Calculated properties

DFT-HSE06 gives SrCuV2O7 (Pnma, no. 62) an electronic permittivity of 3.79, a refractive index of 1.95, a birefringence of 0.126, a reflectance below the gap of 0.103 and an electronic polarisability of 16.8 Å³ per formula unit.
DFT-HSE06 predicts that BaGaSb (P3m1) has an electronic permittivity of 18.9, a refractive index of 4.35, a birefringence of 0.955, a reflectance below the gap of 0.392 and an electronic polarisability of 19.5 Å³ per formula unit.
r2SCAN and r2SCAN+rVV10 gives Te (R-3) an electronic permittivity of 31.7, an ionic permittivity of 20.1, a refractive index of 5.63, a birefringence of 2.229, a reflectance below the gap of 0.487 and an electronic polarisability of 7.53 Å³ per formula unit. Experiment gives Te (P3121) an electronic permittivity of 38 (along c, 298 K) and a size of the birefringence of 1.45 (single crystal). Experiment gives Te (trigonal, P3121) a refractive index of 4.8 (polycrystal, extrapolated to infinite wavelength).
r2SCAN+U and HSE06 gives Sr3NiNb2O9 (P-3m1) an electronic permittivity of 4.37, a refractive index of 2.09, a birefringence of 0.022, a reflectance below the gap of 0.124, an electronic polarisability of 24.2 Å³ per formula unit and a highest polar longitudinal frequency of 851 cm-1.
DFT-HSE06 predicts that fayalite (iron orthosilicate) has an electronic permittivity of 3.41, a refractive index of 1.85, a birefringence of 0.049, a reflectance below the gap of 0.088 and an electronic polarisability of 8.23 Å³ per formula unit. In experiments on it, the electronic permittivity is 3.55 (along c, 295 K, oscillator fit to polarized infrared reflectance), the refractive index is 1.88 (fayalite, at 589 nm, mean of principal indices) and the size of the birefringence is 0.051 (fayalite, at 589 nm).
DFT-r2SCAN predicts that Sr2GeO4 (strontium orthogermanate) (Fddd, no. 70) has an electronic permittivity of 3.05, an ionic permittivity of 5.35, a refractive index of 1.75, a birefringence of 0.016, a reflectance below the gap of 0.074 and an electronic polarisability of 10.9 Å³ per formula unit.
r2SCAN+U and HSE06 predicts that FeV2O6 (C2/c, no. 15) has an electronic permittivity of 4.30, an ionic permittivity of 4.66, a refractive index of 2.07, a birefringence of 0.051, a reflectance below the gap of 0.122 and an electronic polarisability of 15.4 Å³ per formula unit.
DFT-HSE06 predicts that Rb4K2Fe2O5 (C2/m, no. 12) has an electronic permittivity of 3.05, a refractive index of 1.75, a birefringence of 0.064, a reflectance below the gap of 0.074 and an electronic polarisability of 27.0 Å³ per formula unit.
DFT-r2SCAN predicts that BeAs2 (C2/c, no. 15) has an electronic permittivity of 11.6, an ionic permittivity of 0.25, a refractive index of 3.40, a birefringence of 0.069, a reflectance below the gap of 0.297 and an electronic polarisability of 10.5 Å³ per formula unit.
DFT-HSE06 predicts that NiGaTeO6 (P-31c) has an electronic permittivity of 12.7, a refractive index of 3.57, a birefringence of 2.169, a reflectance below the gap of 0.316 and an electronic polarisability of 18.2 Å³ per formula unit.
DFT-HSE06 predicts that columbite-type calcium metaniobate has an electronic permittivity of 4.12, a refractive index of 2.03, a birefringence of 0.102, a reflectance below the gap of 0.116 and an electronic polarisability of 13.8 Å³ per formula unit. Experiment gives CaNb2O6 (Pbcn) a refractive index of 2.19 (along c, immersion in S-Se melts).
r2SCAN+U and HSE06 predicts that Ba3MnGe2O8 (P-3m1) (remark: has imaginary modes) has an electronic permittivity of 3.48, a refractive index of 1.87, a birefringence of 0.062, a reflectance below the gap of 0.091, an electronic polarisability of 23.3 Å³ per formula unit and a highest polar longitudinal frequency of 877 cm-1.
DFT-r2SCAN gives BaLa2TiN4 (Cmcm, no. 63) (remark: has imaginary modes) an electronic permittivity of 7.25, a refractive index of 2.69, a birefringence of 0.096, a reflectance below the gap of 0.210, an electronic polarisability of 23.6 Å³ per formula unit and a highest polar longitudinal frequency of 789 cm-1.
DFT-r2SCAN gives Cs2CaH4 (I4/mmm, no. 139) an electronic permittivity of 3.02, an ionic permittivity of 4.78, a refractive index of 1.74, a birefringence of 0.013, a reflectance below the gap of 0.073 and an electronic polarisability of 15.7 Å³ per formula unit.
DFT-HSE06 gives NaHgCl3 (sodium trichloromercurate) (Pnma, no. 62) an electronic permittivity of 2.98, a refractive index of 1.73, a birefringence of 0.079, a reflectance below the gap of 0.071 and an electronic polarisability of 12.3 Å³ per formula unit.
PBEsol+U gives Ce3CoAlS7 (P63, no. 173) an electronic permittivity of 7.87, an ionic permittivity of 10.0, a refractive index of 2.81, a birefringence of 0.052, a reflectance below the gap of 0.225 and an electronic polarisability of 43.0 Å³ per formula unit.
DFT-HSE06 predicts that Gd4B4O11F2 (C2/c) has an electronic permittivity of 3.44, a refractive index of 1.86, a birefringence of 0.041, a reflectance below the gap of 0.090 and an electronic polarisability of 23.2 Å³ per formula unit.
r2SCAN+rVV10 and HSE06 predicts that NbF4 (niobium tetrafluoride) (I4/mmm, no. 139) has an electronic permittivity of 2.67, an ionic permittivity of 15.6, a refractive index of 1.63, a birefringence of 0.046, a reflectance below the gap of 0.058 and an electronic polarisability of 5.59 Å³ per formula unit.
DFT-HSE06 gives K2Ni(H2P2O7)2·2H2O (P-1, no. 2) an electronic permittivity of 2.28, a refractive index of 1.51, a birefringence of 0.037, a reflectance below the gap of 0.041 and an electronic polarisability of 25.2 Å³ per formula unit.
DFT-HSE06 gives Zn2Fe3VO8 (C2/m, no. 12) an electronic permittivity of 4.82, a refractive index of 2.20, a birefringence of 0.051, a reflectance below the gap of 0.140 and an electronic polarisability of 20.1 Å³ per formula unit.
DFT-HSE06 gives perovskite strontium tantalum oxynitride an electronic permittivity of 6.50, a refractive index of 2.55, a birefringence of 0.730, a reflectance below the gap of 0.191 and an electronic polarisability of 10.0 Å³ per formula unit.
DFT-HSE06 gives Mg2V3O8 (C2/m) an electronic permittivity of 4.54, a refractive index of 2.13, a birefringence of 0.441, a reflectance below the gap of 0.131 and an electronic polarisability of 17.8 Å³ per formula unit.
r2SCAN+U and HSE06 gives BaCo(CO3)F2 (P63) an electronic permittivity of 2.78, an ionic permittivity of 7.09, a refractive index of 1.67, a birefringence of 0.116, a reflectance below the gap of 0.063 and an electronic polarisability of 8.97 Å³ per formula unit.
DFT-HSE06 gives BaCaGa4O8 (P-31m, no. 162) an electronic permittivity of 3.20, a refractive index of 1.79, a birefringence of 0.060, a reflectance below the gap of 0.080 and an electronic polarisability of 19.4 Å³ per formula unit.